Calculated properties

Compound; Space group; Case; lab value; Method; Remark; Result
orthorhombic Sn2La; Cmce; -; -; PBE+D3(BJ); -; volume 29.4 Å³/atom
MgSnH3; Cmcm; -; -; PBEsol; -; "lattice constant a 3.866 Å; lattice constant b 12.85 Å; lattice constant c 4.841 Å; density 4.034 g/cm³; mean distance to the nearest neighbour 2.016 Å; shortest distance from Sn to its first shell of neighbours 2.189 Å"
MnFePtNi; Pmmm; +2.4% uniaxial strain along [100]; -; PBE; -; "density of states within about 0.2 eV of the Fermi level 1.126 states/eV per atom; spin polarisation near the Fermi level -33.48 %; largest spin moment on one atom 3.299 μB; energy relative to the unstrained cell 3.337 meV/atom; uniaxial stress, positive in tension 3.534 GPa"
Mg6SnS4Te3; Immm; +1% biaxial strain in the (001) plane; -; PBEsol; -; "longest distance from Mg to its first shell of neighbours 2.968 Å; strain normal to the (001) plane -0.572 %"
tetragonal SnTiSr2O6; I4/m; uniaxial strain ∥ [100]: -0.8%; -; rigid-ion Morse (force field); "doubtful: this method may have relaxed the cell to another structure than the given one; without LO-TO splitting"; top optical phonon 878 cm-1
rock salt strontium selenide; Fm-3m; under 1 GPa pressure; SrSe (Fm-3m) at ambient pressure: volume = 30.23 Å³/atom (diffraction); CHGNet 0.3.0+D3(BJ) (machine-learned potential); -; volume 29.4 Å³/atom
orthorhombic Mg4SSe2Te; Pmm2; -; -; PBEsol; doubtful; hole mass (harmonic mean over directions) 0.672 m_e
rhombohedral Y2La4O9; R3; -; -; r²SCAN; doubtful; hole mass (harmonic mean over directions) 1.337 m_e
trigonal Sn4Pt4Co3; P3m1; -; -; LDA; -; "density of states within about 0.4 eV of the Fermi level 0.829 states/eV per atom; spin polarisation near the Fermi level -6.45 %; largest spin moment on one atom 0.282 μB"
BiSbS3; -; sheet, +1.5% in-plane uniaxial strain perpendicular to the shortest lattice vector; -; HSE06@PBE; doubtful; electron affinity 5.05 eV
trigonal AlGaAs2; P3m1; -; -; PBEsol; -; calculated band gap 0.79 eV
trigonal Al3As2Sb; P3m1; under biaxial strain of +0.5% in the (10-10) plane; -; HSE06; -; calculated smallest direct gap 1.443 eV
orthorhombic Cu6WZr; Pmm2; -; -; EAM (force field); without LO-TO splitting; top optical phonon 284 cm-1
Cd3ZnSeTe3; R3m; -; -; r²SCAN; -; hole mass (harmonic mean over directions) 0.238 m_e
trigonal Al3As2P; P3m1; -; -; PBE; -; mean electron mass 0.33 m_e
cubic Mn2Ta3C; P4_132; -; -; PBE; -; net moment 0.00 μB/atom
ferroelectric orthorhombic hafnium oxide; -; -; HfO2 (phase not stated): density = 10.1 g/cm³; r²SCAN; -; "lattice constant a 5.222 Å; lattice constant b 5.008 Å; lattice constant c 5.037 Å; density 10.61 g/cm³; mean distance to the nearest neighbour 2.053 Å; shortest distance from O to its first shell of neighbours 2.025 Å"
rhombohedral In4PAs2Sb; R3m; -; -; LDA; -; energy of formation -0.16 eV/atom
tetragonal TaGeSi; I4mm; -; -; PBE; -; energy of formation -0.27 eV/atom
Hf3ZrN4; Pm-3m; -; -; SevenNet-l3i5 (machine-learned potential); -; "shear modulus (Hill average) 119.8 GPa; Young's modulus (Hill average) 311.3 GPa; elastic constant C11 491.8 GPa; elastic constant C12 141.5 GPa; elastic constant C44 92.54 GPa; Poisson's ratio (Hill average) 0.299"
orthorhombic SnCuAg2; Pmn2_1; under biaxial strain of -2.4% in the (001) plane; -; PBEsol; -; calculated band gap 0.00 eV
rhombohedral NaAsSeTe; R3m; -; -; PET-MAD-S 1.6 (machine-learned potential); -; energy of formation -0.50 eV/atom
monoclinic SiGe2N4; P2_1/m; -; -; LDA; -; calculated smallest direct gap 3.558 eV
CaCu5-type Ni5Th; -; -; Debye temperature = 365.5 K (Haucke compound, polycrystal, calorimetric, low-temperature calorimetry); PET-OMat-S (machine-learned potential); -; "elastic constant C44 70.57 GPa; Poisson's ratio (Hill average) 0.312; longitudinal speed of sound in a polycrystal 4.901 km/s; transverse speed of sound in a polycrystal 2.562 km/s; elastic Debye temperature 354.5 K"